DFT results

C2TiV (space group Imma)
functional: DFT-PBE
D(E) averaged from about 0.4 eV below to about 0.4 eV above E_F: 0.421 states/eV per atom
energy relative to the ordered R-3m structure: 11.57 meV atom⁻¹

B2 AuMn (space group Pm-3m)
functional: PET-OMat-S (machine-learned potential)
remark: not the ground state
G_VRH: 27.67 GPa
aggregate Young's modulus Y (VRH): 76.28 GPa
elastic constant C11: 113.0 GPa
elastic constant C12: 100.2 GPa
elastic constant C44: 64.69 GPa
Hill-averaged Poisson ratio: 0.378

InS (space group P6_3/mmc)
functional: PBE+D3(BJ)
bulk modulus: 30 GPa

O5SnW (space group Pmn2_1), (001) in-plane biaxial strain of -3%, no out-of-plane cell relaxation
functional: DFT-PBE
reciprocal of the direction-averaged inverse hole effective mass: 2.110 m_e
average of the two in-plane principal stresses (tension taken as positive): -13.79 GPa

AlO3Y (space group Cm)
functional: DFT (r2SCAN)
mean radius of the first coordination shell around the yttrium site: 2.242 Å

Al6C2ScTe2 (space group Pm)
functional: DFT-PBEsol
D(E) averaged from about 0.4 eV below to about 0.4 eV above E_F: 0.304 states/eV per atom

Ge4Ni2PdRu (space group Pm), (001) plane strained biaxially by -2.25%
functional: DFT (LDA)
D(E) averaged from about 0.2 eV below to about 0.2 eV above E_F: 0.294 states/eV per atom

CdTiO2Se (space group P4/mmm)
functional: optB86b-vdW
calculated energy gap: 0.0 eV

Co3Pt2Cu3 (space group P4mm), -3% biaxial strain in the (001) plane
functional: DFT-PBEsol
strain along the (001) plane normal: 3.748 %

C3GeSi3Sn (space group P3m1), (0001) plane strained biaxially by +1.5%
functional: DFT-PBEsol
D(E) averaged from about 0.2 eV below to about 0.2 eV above E_F: 0.126 states/eV per atom
average of the two in-plane principal stresses (tension taken as positive): 3.615 GPa

half-Heusler CoSbTi, under uniaxial strain of +1.2% in the [110] direction
functional: WC
calculated energy gap: 1.0 eV

rutile MgF2 (space group P42/mnm), at 5 GPa
functional: DFT (r2SCAN)
relative change in volume ΔV/V_0: -4.072 %

N5Ti4Zr (space group I4/m)
functional: GFN1-xTB (tight binding)
remark: without LO-TO splitting
ω_max(Γ): 523 cm^-1

Ge2NbTi (space group Pmm2)
functional: RPBE
D(E) averaged from about 0.2 eV below to about 0.2 eV above E_F: 0.519 states/eV per atom
average Fermi velocity: 5.181 10⁵ m/s

HCrO2 (space group I4/m)
functional: DFT (LDA)
V/N: 9 Å3/atom
experimental value: HCrO2 (Pmn21): volume = 7.82 Å³/atom (diffraction)

3C-CSi (space group F-43m)
functional: GW (G₀W₀@PBE)
calculated smallest valence-to-conduction band gap at the same k-point: 5.633 eV
experimental value: smallest direct gap = 6.0 eV (cubic, 300 K)

C2NbSi (space group P3m1), (0001) in-plane biaxial strain of +2%, no out-of-plane cell relaxation
functional: DFT-PBE
elastic strain energy: 12.24 meV atom⁻¹
average of the two in-plane principal stresses (tension taken as positive): 8.364 GPa

NSiTi (space group I4_1md)
functional: DFT-PBE
V/N: 11 Å3/atom

GeO4Si (space group I4_1md), under uniaxial strain of +1% in the [001] direction
functional: DFT (r2SCAN)
elastic strain energy: 1.441 meV atom⁻¹
longitudinal stress in uniaxial tension (+) or compression (−): 5.364 GPa

Cu2GaInSe4 (space group I-4), (001) plane strained biaxially by -2.4%
functional: DFT (r2SCAN)
remark: doubtful: it includes the strain energy of another functional's geometry
elastic strain energy: 10.14 meV atom⁻¹

OPb (space group Pmn2_1), (010) plane strained biaxially by +0.75%
functional: rev-vdW-DF2
a-axis lattice constant: 3.555 Å
cell parameter along the b axis: 6.029 Å
c-axis lattice parameter: 3.597 Å
ρ: 9.617 g cm⁻³
nearest-neighbor distance averaged over all atoms: 2.249 Å
shortest O nearest-neighbour distance: 2.249 Å
experimental value: OPb (phase not stated): density = 9.53 g/cm³ (specific gravity; yellow lead oxide, sold as litharge)

Bi5MnTi2V8 (space group I422)
functional: DFT-PBE
net magnetization: 0.1 Bohr magnetons per atom

NTi (space group P6_3/mmc), under uniaxial strain of -2% in the [11-20] direction
functional: DFT-PBEsol
c-axis lattice parameter: 10.53 Å
ρ: 5.418 g cm⁻³
nearest-neighbor distance averaged over all atoms: 2.108 Å
shortest N nearest-neighbour distance: 2.098 Å
distance from nitrogen to the furthest atom in its first coordination sphere: 2.152 Å
average transverse strain: 0.397 %
experimental value: unstrained NTi (Fm-3m): density = 5.43 g/cm³ (theoretical density)

CrSe2, sheet
functional: DFT-PBE
remark: not the ground state
D(E) averaged from about 0.2 eV below to about 0.2 eV above E_F: 0.790 states/eV per atom
spin polarisation in the vicinity of the Fermi level: 85.39 %
largest local spin magnetic moment μ_spin: 2.523 μB